DFT results

PET-MAD-S 1.6+D3(BJ) (machine-learned potential) predicts that Al3GaPAs3 in Cm, monoclinic has a V/N of 22.0 Å³ per atom.
LDA gives Ti4SiN3 in P6_3/mmc, hexagonal a DOS within ~0.4 eV of EF of 0.475 states/eV per atom.
r2SCAN gives the point defect Te_{Cl} (4-fold site) in potassium trichloride in P-1, triclinic (1 out of 24) an a-axis length of 5.477 Å, a b-axis length of 6.164 Å, a lattice parameter c of 7.926 Å, a mean dopant-site bond length (CN = 2) of 2.588 Å and an atomic volume change ΔΩ/Ω0 of 0.147 %.
r2SCAN gives BaMgLa2O5 in Immm a ΔHf of -3.38 eV/atom.
BLYP gives the (010) surface of TiMo in Pmmn (6.7 Å film) a calculated VBM–CBM gap of 0.00 eV.
r2SCAN+rVV10 gives the (001) surface of NiSiO3 in C2/c (4.9 Å film) a magnetic moment of 0.40 μB/atom.
HSE06 predicts that the (100) surface of IrRh2Zn in I-4m2 (7.6 Å film) has a DOS within ~0.2 eV of EF of 0.547 states/eV per atom.
LDA predicts that the point defect Ni_{Cu}^{0} (site 2 of 2) in Sc4NiCu3 intermetallic in P4/mmm, tetragonal (relative to the pure elements, supercell of 32 atoms) (remark: doubtful: it includes the strain energy of another functional's geometry) has a ΔEf of -0.25 eV.
r2SCAN predicts that Cu3SbTe2S2 in P1, triclinic has a V/N of 23.3 Å³ per atom.
PBEsol predicts that the point defect Zn_{Ga} (10-fold site) in YRuGa3 intermetallic in Pm-3m, cubic (1 out of 18) has a DOS within ~0.4 eV of EF of 0.433 states/eV per atom.
HSE06 predicts that the (100) surface of SrTaIr intermetallic in P4/nmm, tetragonal (t_film = 11.3 Å) has a DOS within ~0.2 eV of EF of 0.575 states/eV per atom.
SevenNet-l3i5 (machine-learned potential) predicts that In2BSb3 in I-4m2, tetragonal has a bulk modulus of 46 GPa.
PBEsol gives the (001) surface of IrPTe in Pbca (6.1 Å film) an EA of 4.31 eV.
HSE06+D3(BJ) gives Pt5S2Se3Te5 in P3m1, trigonal a DOS within ~0.4 eV of EF of 0.233 states/eV per atom.
HSE06 gives the (100) surface of CaMnIrGe2 in I-4m2 (6.0 Å film) a calculated VBM–CBM gap of 0.00 eV.
r2SCAN gives the (100) surface of cesium cobalt phosphide CsCo2P2 in I4/mmm, tetragonal (t_film = 3.6 Å) an average nearest-neighbor distance of 2.399 Å, a z_max − z_min of the slab's atomic positions of 2.572 Å and a minimum atomic pair distance r_min of 2.081 Å.
vdW-DF-C09 gives a neutral Mn vacancy in a sheet of Mg2MnI6 (36-atom cell) a work function φ of 6.05 eV.
HSE06+D3 predicts that an isolated sheet of boron monoselenide in R3m, rhombohedral (4-layer stack) has a calculated direct gap Eg,dir of 3.839 eV.
r2SCAN predicts that the point defect V_{Nb}^{0} (site 4 of 5) in TiNb14Al intermetallic in P4/mmm, tetragonal (relative to the pure elements, supercell of 32 atoms) has a ΔEf of 2.03 eV.
optB86b-vdW predicts that the (110) surface of Cu2SnS2Se in Cmc21 (17.3 Å film) has an ionization energy of 5.07 eV.
HSE06+D3(BJ) gives niobium(IV) telluride in Cm, monoclinic a V/N of 24.2 Å³ per atom. Experiment gives NbTe2 (C2/m) a volume of 26.20 Å³/atom (diffraction).
LDA predicts that Zn5STe4 in Imm2, orthorhombic has a hole conductivity effective mass (directional harmonic mean) of 0.370 mₑ.
PBEsol predicts that the (11-20) surface of ScZr2Rh4Zn in R-3m (9.0 Å film) has a work function φ of 4.17 eV.
PBEsol predicts that La2Rh2Au in P4/mbm has a second-order elastic constant C33 of 138.4 GPa, a second-order elastic constant C44 of 19.65 GPa, a Poisson's ratio (Hill) of 0.393, a longitudinal sound velocity vl (polycrystalline) of 3.582 km s⁻¹, a transverse elastic wave velocity in the polycrystal of 1.507 km s⁻¹ and a θD^el of 182.6 K.
PBEsol predicts that a neutral Sr vacancy in SrPd2Au4 in I4/mmm (28-atom cell, from the pure elements) has a ΔEf of 3.85 eV.
rev-vdW-DF2 predicts that Si2Sb2Te3S3 in P1, triclinic has an absorption edge at α = 10 μm⁻¹ of 1.498 eV, a 589 nm reflectivity of 48.58 %, a n at 589 nm of 4.738, a n at 193 nm of 1.476 and a k at 193 nm of 2.014.
r2SCAN predicts that the hafnium tantalum germanide Hf2TaGe2 in P4/mbm, tetragonal has a DOS within ~0.2 eV of EF of 0.353 states/eV per atom.
HSE06 predicts that the (001) surface of lithium indium fluoride LiInF3 in P-1, triclinic (t_film = 13.2 Å) has a work function φ of 5.39 eV.
HSE06 predicts that the (11-20) surface of MgLaPd4In2 intermetallic in R-3m, rhombohedral (t_film = 6.8 Å) has a calculated VBM–CBM gap of 0.00 eV.
WC gives a neutral O vacancy (site 1 of 6) in Zr3HfO8 in Pmm2 (24-atom cell, from the pure elements) (remark: doubtful: it includes the strain energy of another functional's geometry) a ΔEf of 6.43 eV.
r2SCAN+D3(BJ) predicts that the point defect V_{Pt}^{0} in LaPtSbO6 in P312, trigonal (cell size N_atoms = 54) has a net spin magnetic moment per cell of 4 μ_B and a maximum local spin moment of 0.348 μ_B.
PBEsol predicts that Ti2Co intermetallic in I4/mcm, tetragonal has a DOS within ~0.2 eV of EF of 1.359 states/eV per atom.